Calculated properties

formula	space group	system	theory	volume [Å³ per atom]	experiment
MoSnSe4	I-4, no. 82	-	PET-OMAD-S (machine-learned potential)	29.9	-
rock-salt TiC	Fm-3m, no. 225	-	PW91	10.2	volume 10.13 Å³/atom (diffraction)
GaAlN2	R-3m	-	GGA-PBEsol	8.9	-
wurtzite BeO	-	(0001)-plane biaxial strain: -0.5%	r²SCAN	6.8	unstrained BeO (P63mc): volume 6.90 Å³/atom (diffraction)
ordered Ga0.5Al0.5P	P3m1, no. 156	-	SCAN	20.5	-
rock-salt AgCl	-	-	GGA-PBEsol	20.2	volume 21.33 Å³/atom (diffraction)
Heusler AlPd2Ti	-	-	PET-OMAD-S (machine-learned potential)	14.7	-
Pd2CaP2	I4/mmm, no. 139	-	MACE-MPA-0 (machine-learned potential)	17.0	-